- Pt5InGe (P4/mmm, No. 123): MACE-MPA-0 (machine-learned potential) average volume per atom 17 Å^3/atom
- ordered Sn0.5625Si0.4375 (P3m1, No. 156): MACE-MPA-0 (machine-learned potential) average volume per atom 28 Å^3/atom
- C2HgN2 (I-42d, No. 122), at a pressure of 2 GPa: PET-OMat-S+D3(BJ) (machine-learned potential) average volume per atom 18 Å^3/atom [experiment: C2HgN2 (I-42d) at ambient pressure: volume 20.90 Å³/atom (diffraction)]
- NaCNS (Pbcm, No. 57): LDA average volume per atom 16 Å^3/atom [experiment: NaCNS (Pnma): volume 19.36 Å³/atom (diffraction)]
- C6H4S4 (P-1), at 1 GPa: HSE06+D3(BJ) average volume per atom 13 Å^3/atom [experiment: C6H4S4 (P-1) at ambient pressure: volume 14.46 Å³/atom (100 K, diffraction)]
- TaW5Nb (Fmm2, No. 42): HSE06 average volume per atom 16 Å^3/atom
- Mg2Sn2PAs3 (P1): PBEsol average volume per atom 27 Å^3/atom
- ordered Sc2Ni3Sn0.5Ge1.5 (Pm, No. 6), at a pressure of 1.5 GPa: MACE-MPA-0 (machine-learned potential) average volume per atom 15 Å^3/atom
- C10H4F3NO2S (P21/c, No. 14), at a pressure of 6 GPa: r2SCAN+D3(BJ) average volume per atom 9 Å^3/atom [experiment: C10H4F3NO2S (P21/c) at ambient pressure: volume 11.35 Å³/atom (120 K, diffraction)]
- Ni7Ge (P-6m2, No. 187): PET-OMat-S (machine-learned potential) average volume per atom 11 Å^3/atom
- AgAl3 (P63/mmc, No. 194): OFR2 average volume per atom 18 Å^3/atom
- Cs2SnI6 (cesium hexaiodostannate) (Fm-3m, No. 225): optB88-vdW average volume per atom 45 Å^3/atom [experiment: volume 43.67 Å³/atom (293 K, diffraction)]
- L12 Ni3Sn (Pm-3m, No. 221), +1% equibiaxial strain in (001): SevenNet-l3i5 (machine-learned potential) average volume per atom 13 Å^3/atom [experiment: unstrained Ni3Sn (Pm-3m): volume 13.03 Å³/atom (diffraction)]
- Cd5MgSe4Te2 (P3m1, No. 156): PBEsol average volume per atom 30 Å^3/atom
- ordered Hf0.5Zr0.5TiFeRu (P-4m2, No. 115): PBEsol average volume per atom 15 Å^3/atom
- ordered CaMgSi0.75Ge0.25 (I4mm, No. 107), +1.5% equibiaxial strain in (001): PET-MAD-S 1.6 (machine-learned potential) average volume per atom 24 Å^3/atom